Simulation summary

Calculations on Pb3Se3Sn2Te2 (R-3m) with DFT (r2SCAN) yield a lattice constant a of 4.425 Å, a lattice constant c of 54.19 Å, a density of 7.325 g/cm³ and a mean distance to the nearest neighbour of 3.112 Å.

Calculations on Cu2Ga3NiSc2Zr (Imm2) with SevenNet-0 (machine-learned potential) yield a shear modulus (Hill average) of 19.69 GPa, a Young's modulus (Hill average) of 55.70 GPa, a highest zone-centre vibration of the computed cell of 214.3 cm⁻¹, an energy relative to the Amm2 order of 0.648 meV/atom, a Poisson's ratio (Hill average) of 0.414 and a longitudinal speed of sound in a polycrystal of 4.542 km/s.

With HSEsol, we obtain for Ni3Pb4Pt2 (P3m1) a volume of 18.2 Å³ per atom.

Calculations on NbSiV2 (Ama2) ((100)-plane biaxial strain: +0.5%) with hybrid DFT (HSE06) yield a density of states within about 0.2 eV of the Fermi level of 0.781 states/eV per atom, an energy relative to the unstrained cell of 0.931 meV/atom and a mean in-plane stress, positive in tension of 1.935 GPa.

Calculations on LaZnP (P63/mmc) with PET-OMAD-S (machine-learned potential) yield a shear modulus (Hill average) of 56.16 GPa, a Young's modulus (Hill average) of 137.9 GPa, an elastic constant C11 of 161.7 GPa, an elastic constant C12 of 46.17 GPa, an elastic constant C13 of 58.00 GPa and an elastic constant C33 of 116.9 GPa.

Calculations on orthorhombic GeN2Zn with DFT (r2SCAN) yield an electron effective mass of 0.19 electron masses.

With DFT (PBEsol), we obtain for AgAu3Bi2In2 (Fmmm) a calculated band gap of 0.00 eV.

Calculations on Ru4Rh2NiAl7 (C2/m) with PET-OMat-S (machine-learned potential) yield a volume of 13.3 Å³ per atom.

With hybrid DFT (HSE06), we obtain for Cu2HgS2SeSiTe (P1) (ε_biax = -4.5% in the (001) plane, all other strains zero) a mean distance to the nearest neighbour of 2.257 Å, a shortest distance from Te to its first shell of neighbours of 2.454 Å and a longest distance from Te to its first shell of neighbours of 2.676 Å.

With DFT (r2SCAN), we obtain for Lu2O3 (Cmcm) a volume of 12.6 Å³ per atom. In experiments on Lu2O3 (I213), the volume is 13.94 Å³/atom (diffraction).

With DFT (PBEsol), we obtain for Cu2NbNi2Ti (P-3m1) (fixed TiNbNi2Zn2 cell) a density of states within about 0.2 eV of the Fermi level of 0.982 states/eV per atom.

Calculations on MgPbSe2 (C2/m) with DFT (PBEsol) yield a formation energy of -0.85 eV per atom.

With rVV10, we obtain for C14H4Br6N4 (P-1) a bulk modulus of 17 GPa.

Calculations on Co6Pd (C2/m) with DFT (r2SCAN) yield a density of states within about 0.2 eV of the Fermi level of 0.859 states/eV per atom, a spin polarisation near the Fermi level of -70.11 % and a largest spin moment on one atom of 1.988 μB.

With DFT (r2SCAN), we obtain for A15 PdV3 (uniaxial strain ε = +1% along [111]) a lattice constant a of 4.786 Å, a density of 7.856 g/cm³, a mean distance to the nearest neighbour of 2.462 Å, a shortest distance from V to its first shell of neighbours of 2.393 Å, a longest distance from V to its first shell of neighbours of 2.955 Å and a mean transverse strain of -0.348 %. In experiments on unstrained PdV3 (Cr3Si type, Pm-3n), a = 4.816 Å.

Calculations on As2Cr3O2Sr2 (I4/mmm) (ferromagnetic) with vdW-DF-cx yield a density of states within about 0.4 eV of the Fermi level of 0.747 states/eV per atom, a spin polarisation near the Fermi level of 33.41 % and a largest spin moment on one atom of 3.149 μB. In the lab, As2Cr3O2Sr2 (I4/mmm) shows an ordered moment of 2.19 μB (for Cr, 4 K, neutron powder diffraction).